Calculated properties

Within LDA (VWN), MoSTe (R3m) is found to have a calculated widest band gap in the vicinity of the Fermi level of 0.456 eV and a calculated HOMO-LUMO gap of 0.456 eV.

The (010) surface of HfZrSi2 (P21/m) (3.8 Å film) was studied in PBE, where its mean nearest-neighbor separation equals 2.579 Å, its slab thickness between the outermost nuclei equals 2.137 Å and its closest atom–atom distance equals 2.435 Å.

Within HSE06, a neutral Bi-on-Te antisite (site 5 of 6) in a sheet of ScBiSb2Te6 (20-atom cell) (remark: doubtful) is found to have a total spin moment per cell of 0.500 Bohr magnetons and a maximum site-projected spin moment of 0.113 Bohr magnetons.

Within HSE06, a free-standing 2D crystal of HfSe2 (hafnium diselenide) is found to have a conduction band minimum below the vacuum level of 4.77 eV.

Within PBEsol, Cu substituting for Au in Au (Fm-3m) (1 in 27) is found to have an a-axis lattice constant of 4.066 Å, a ⟨d⟩ from the doped site to its 12 NNs of 2.835 Å and a per-atom volume change ΔV/V0 of -1.022 %.

Within PBEsol, the (0001) hexagonal-diamond germanium surface (9.9 Å film, hydrogen-capped) is found to have a conduction band minimum below the vacuum level of 4.13 eV.

Within PBEsol, the (110) surface of CoAg2Cu (P4mm) (7.7 Å film) is found to have a mean nearest-neighbor separation of 2.482 Å, a slab thickness between the outermost nuclei of 6.136 Å and a closest atom–atom distance of 2.315 Å.

Within r²SCAN, a Ba-for-Y substitution in LaYO3 (lanthanum yttrium oxide) (R32, rhombohedral) (1 in 6) is found to have a ΔE_sub of 4.70 eV.

Sn2Ni2TiHf (Pmn21, orthorhombic) was studied in PBE, where its hole conductivity effective mass (directional harmonic mean) equals 0.740 m_e, its G_Hill equals 72.11 GPa, its isotropic Young's modulus in the Voigt–Reuss–Hill (VRH) scheme equals 181.4 GPa, its ν (Hill average) equals 0.258 and its longitudinal wave velocity of the polycrystalline aggregate equals 5.027 km s⁻¹.

Neutral Ga on the In site in GaInSSe (P-6m2, hexagonal) (32-atom cell) was studied in PBE+D3(BJ), where its average outward relaxation of the first-neighbor shell around the defect equals -0.137 Å and its maximum change in position of a host atom equals 0.171 Å.

A Sb-for-Se substitution (next to 3 V) in TaVSe4 (P-6m2, hexagonal) (under -0.8% of biaxial strain in the (0001) plane, 25% Sb) was studied in LDA, where its DOS within ~0.4 eV of EF equals 0.846 states/eV per atom, its spin polarisation near the Fermi level equals 2.85 %, its total spin moment per cell equals 0.308 Bohr magnetons and its maximum site-projected spin moment equals 0.306 Bohr magnetons.

Ti2NbN3 (Pmmm) was studied in WC, where its DOS within ~0.4 eV of EF equals 0.441 states/eV per atom.

The (10-11) face of GeSb2Te4 (GST124) (R-3m, rhombohedral) (7.3 Å film) was studied in PBEsol, where its work function φ equals 4.86 eV.

Within HSE06@PBE, ZnMg3O4 (I4/mmm, tetragonal) is found to have a calculated VBM–CBM gap of 4.19 eV.

A (001) slab of YbTe (ytterbium telluride) (about 12 Å thick) was studied in HSEsol, where its calculated VBM–CBM gap equals 1.03 eV.

Within PBE, rock-salt PbTe (Fm-3m) is found to have an a-axis lattice constant of 6.562 Å. Measurements on PbTe (Fm-3m) find a = 6.449 Å (rocksalt, single crystal, 200 K, single-crystal x-ray diffraction).

Within PBEsol, the (11-20) WTaC surface (P3m1, trigonal) (6.1 Å film) is found to have a surface energy σ of 3.85 J/m².

Within HSE06@PBE, the (100) rutile tin dioxide surface (11.9 Å film) is found to have a conduction band minimum below the vacuum level of 6.39 eV. When SnO2 (P42/mnm) is measured, the electron affinity is 4.8 eV.

Within LDA, the (010) surface of IrNiSi2 (Pmc21) (11.9 Å film) is found to have a work function φ of 4.69 eV.

WNb3S4Te4 (R3m, rhombohedral) was studied in r²SCAN+D3(BJ)-ATM (remark: doubtful), where its DOS within ~0.4 eV of EF equals 0.511 states/eV per atom.

A Sb-for-Hf substitution in HfSSe (P3m1, trigonal) (1 in 9) was studied in PET-OMat-S+D3(BJ) (machine-learned potential), where its ΔE_sub equals 4.11 eV.

Within PBEsol, the (111) L12 NiFe3 surface (6.0 Å film) is found to have a DOS within ~0.2 eV of EF of 1.179 states/eV per atom.

Within r²SCAN, a neutral vacant P site in Nb2CP MAX phase (32-atom cell, from the pure elements) is found to have a formation energy of 2.56 eV.

Within PBEsol, Al4Sb3Bi (Pmm2, orthorhombic) is found to have a calculated VBM–CBM gap of 0.90 eV.

Fe substituting for Ga in GaAs (P3m1) (1 in 18) was studied in PBE (remark: doubtful), where its ΔE_sub equals 1.69 eV.

A free-standing 2D crystal of ReMoS2Se2 (Cm, monoclinic) (1 layer) was studied in r²SCAN (remark: doubtful), where its work function φ equals 4.86 eV.

Within SevenNet-0 (machine-learned potential), beta-gallium(III) selenide (Cc, monoclinic) is found to have an average volume per atom of 26.0 A^3/atom. As measured, it has a volume of 24.56 Å³/atom (diffraction).

A C-for-N substitution (next to 1 Al and 5 Sc) in AlInSc6N8 (Pmmm, orthorhombic) (6.25% C) was studied in PBE, where its a-axis lattice constant equals 3.192 Å, its b equals 6.358 Å, its cell parameter along the c axis equals 9.051 Å, its ⟨d⟩ from the doped site to its 6 NNs equals 2.255 Å and its per-atom volume change ΔV/V0 equals 0.736 %.

Within LDA, a neutral vacant Zn site in spinel Cr2ZnSe4 (28-atom cell) is found to have a calculated HOMO-LUMO gap of 0.000 eV.

Within LDA, TaHfSe2Te2 (Pm, monoclinic) (remark: doubtful: it includes the strain energy of another functional's geometry) is found to have an enthalpy of formation of -0.80 eV per atom.

Within HSE06@PBE, a free-standing 2D crystal of brucite (MgH2O2) (3 layers) is found to have a conduction band minimum below the vacuum level of 0.85 eV.

A neutral H interstitial in CdSe (Fm-3m) (32-atom cell, Cd-rich) was studied in PET-OMAD-S (machine-learned potential), where its formation energy equals 0.80 eV.